{"formula": "indium(III) telluride (In₂Te₃)", "case": "2D sheet, +0.75% biaxial strain in its plane", "xc": "revPBE", "work function [eV]": 5.06}
{"formula": "CsCaI2Br", "sg": "Pmmm", "xc": "DFT (PBEsol)", "lattice constant a [Å]": 4.471, "lattice constant b [Å]": 5.548, "lattice constant c [Å]": 8.243, "density [g/cm³]": 4.116, "mean distance to the nearest neighbour [Å]": 3.172, "shortest distance from Br to its first shell of neighbours [Å]": 2.774, "experimental value": "CsCaI2Br (phase not stated): density = 3.9 g/cm³ (single crystal, Eu-doped)"}
{"formula": "AuAl₅S₈", "sg": "F-43m", "xc": "DFT (PBE)", "remark": "doubtful", "mean electronic relative permittivity": 7.324, "long-wavelength refractive index (mean over directions)": 2.706}
{"formula": "ordered PdNiGe₀.₇₅Si₁.₂₅", "sg": "Pm", "case": "on the lattice of Co4Ni4Ge3Si5", "xc": "DFT (r2SCAN)", "density of states within about 0.4 eV of the Fermi level [states/eV per atom]": 0.255}
{"formula": "NiAl₄", "sg": "I4/mmm", "xc": "DFT (PBEsol)", "density of states within about 0.2 eV of the Fermi level [states/eV per atom]": 0.346, "Drude plasma energy (mean over directions) [eV]": 8.011, "Drude plasma energy (in the basal plane) [eV]": 8.653, "Drude plasma energy (along c) [eV]": 6.542, "resistivity times mean free path, ρλ (mean over directions) [10⁻¹⁶ Ω m²]": 8.135, "resistivity times mean free path, ρλ (in the basal plane) [10⁻¹⁶ Ω m²]": 7.141}
{"formula": "YSc₅N₆", "sg": "P-3m1", "case": "-2.4% biaxial strain in the (0001) plane", "xc": "PET-OMAD-S (machine-learned potential)", "energy relative to the unstrained cell [meV/atom]": 19.94, "mean in-plane stress, positive in tension [GPa]": -11.70}
{"formula": "In₂AlN₃", "sg": "P3m1", "case": "-1% biaxial strain in the (10-10) plane", "xc": "DFT (PBEsol)", "volume [Å³ per atom]": 13.6}
{"formula": "Pb₃Zn₃S₅Se", "sg": "P3m1", "xc": "MACE-MPA-0 (machine-learned potential)", "remark": "without LO-TO splitting", "highest zone-center phonon [cm⁻¹]": 276}
{"formula": "α-quartz germanium dioxide", "xc": "DFT (r2SCAN)", "lowest optical phonon at the zone centre (negative if imaginary) [cm⁻¹]": 120.9}
{"formula": "ScCuCdAl", "sg": "F-43m", "xc": "PET-OMat-S (machine-learned potential)", "shear modulus (Hill average) [GPa]": 33.69, "Young's modulus (Hill average) [GPa]": 88.62, "elastic constant C11 [GPa]": 99.61, "elastic constant C12 [GPa]": 70.03, "elastic constant C44 [GPa]": 57.90, "Poisson's ratio (Hill average)": 0.315}
{"formula": "TaWSe₂Te₂", "sg": "P3m1", "case": "+1.5% biaxial strain in the (0001) plane", "xc": "DFT-LDA", "theoretical band gap [eV]": 0.00}
{"formula": "rubidium aluminate (RbAlO₂)", "sg": "Fd-3m", "xc": "DFT (PBEsol)", "theoretical smallest direct gap [eV]": 3.363}
{"formula": "TaNbWC₃", "sg": "P3m1", "case": "-1% biaxial strain in the (0001) plane", "xc": "DFT (r2SCAN)", "lattice constant a [Å]": 3.105, "lattice constant c [Å]": 7.757, "density [g/cm³]": 12.66, "mean distance to the nearest neighbour [Å]": 2.197, "shortest distance from Ta to its first shell of neighbours [Å]": 2.203, "longest distance from Ta to its first shell of neighbours [Å]": 2.225}
{"formula": "InGaN2", "sg": "P3m1", "case": "+2.4% uniaxial strain along [0001], other dimensions held", "xc": "DFT (PBEsol)", "remark": "without LO-TO splitting", "highest zone-center phonon [cm⁻¹]": 618}
{"formula": "cubic CaZrO3", "sg": "Pm-3m", "case": "at 1.5 GPa", "xc": "PET-OMAD-S (machine-learned potential)", "volume [Å³ per atom]": 13.6, "experimental value": "CaZrO3 (Pm-3m) at ambient pressure: volume = 12.99 Å³/atom (diffraction)"}
{"formula": "La₂Ru₃Pt₃B₄", "sg": "P6/mmm", "case": "-2% biaxial strain in the (10-10) plane", "xc": "PET-OMat-S (machine-learned potential)", "energy relative to the unstrained cell [meV/atom]": 11.84, "mean in-plane stress, positive in tension [GPa]": -6.967}
{"formula": "Fe₂PtNi", "sg": "Pmmm", "case": "+2.4% uniaxial strain along [010]", "xc": "DFT (r2SCAN)", "density of states within about 0.2 eV of the Fermi level [states/eV per atom]": 0.546, "mean Fermi velocity [10⁵ m/s]": 5.078, "spin polarisation near the Fermi level [%]": -50.52, "largest spin moment on one atom [μB]": 3.015}
{"formula": "Eu₃Ni₄Al₄", "sg": "I-43m", "xc": "PBE+U", "formation energy [eV per atom]": -0.37}
{"formula": "barium titanate (BaTiO₃)", "sg": "Amm2", "case": "-0.8% biaxial strain in the (001) plane", "xc": "DFT (PBEsol)", "lattice constant a [Å]": 3.923, "lattice constant b [Å]": 5.609, "lattice constant c [Å]": 5.697, "density [g/cm³]": 6.177, "mean distance to the nearest neighbour [Å]": 2.071, "shortest distance from Ba to its first shell of neighbours [Å]": 2.762, "experimental value": "BaTiO3 (Amm2): a = 3.983, b = 5.675, c = 5.695 Å (diffraction, on the paper's own axes); unstrained BaTiO3 (perovskite, P4mm): density = 6.02 g/cm³"}
{"formula": "Zr3HfO8", "sg": "Pmmm", "xc": "DFT (PBEsol)", "electron effective mass [electron masses]": 0.79}
{"formula": "ordered Si₀.₅Ge₀.₅", "sg": "R-3m", "xc": "GLLB-SC", "theoretical band gap [eV]": 0.73, "experimental value": "Si0.5Ge0.5 (alloy, amorphous): optical gap = 1.45 eV (film, hydrogenated a-Si,Ge:H, about 50 at.% Ge, glow discharge, Tauc plot)"}
{"formula": "W₂MoSi₆", "sg": "C2/m", "case": "+1.5% uniaxial strain along [100]", "xc": "DFT (PBEsol)", "volume [Å³ per atom]": 13.5}
{"formula": "ordered PtPdGe₀.₅Si₁.₅", "sg": "Pm", "case": "-1.6% biaxial strain in the (001) plane", "xc": "PET-MAD-S 1.6 (machine-learned potential)", "volume [Å³ per atom]": 15.0}
{"formula": "MnPtSb", "sg": "P-43m", "xc": "WC", "remark": "doubtful: it includes the strain energy of another functional's geometry", "energy relative to the F-43m order [meV/atom]": 218.2}
{"formula": "LiLaVO₄", "sg": "P4/nmm", "case": "no spin", "xc": "PBEsol+U", "volume [Å³ per atom]": 11.5}
{"formula": "Li₂MnCoP₂", "sg": "P-4m2", "xc": "PET-OMat-S (machine-learned potential)", "formation energy [eV per atom]": -0.68}
{"formula": "BeHgZn₂Te₄", "sg": "C2", "case": "+2.4% biaxial strain in the (001) plane, other dimensions held", "xc": "DFT (PBEsol)", "theoretical band gap [eV]": 0.69}
{"formula": "4H-silicon carbide", "xc": "HSE06@PBE", "theoretical band gap [eV]": 3.16, "experimental value": "band gap = 3.3 eV (4H, indirect)"}
{"formula": "MoFe₂B₄", "sg": "Immm", "case": "+1.5% uniaxial strain along [001]", "xc": "DFT (PBEsol)", "magnetic moment [μB per atom]": 0.20}
{"formula": "indium monotelluride (InTe)", "sg": "P6₃/mmc", "case": "-1.2% biaxial strain in the (0001) plane", "xc": "PBE+D3(BJ)", "theoretical band gap [eV]": 0.27, "experimental value": "InTe (P63/mmc): band gap = 1.8 eV (film, 2 layers, scanning tunnelling spectroscopy)"}
{"formula": "Zr₂MoRu₃Si₃", "sg": "Amm2", "case": "+2% uniaxial strain along [100], other dimensions held", "xc": "DFT (PBE)", "density of states within about 0.2 eV of the Fermi level [states/eV per atom]": 0.589}
{"formula": "Mg2ZnCl6", "sg": "C2/m", "case": "+1% biaxial strain in the (100) plane", "xc": "PBE+D3(BJ)", "theoretical band gap [eV]": 4.62}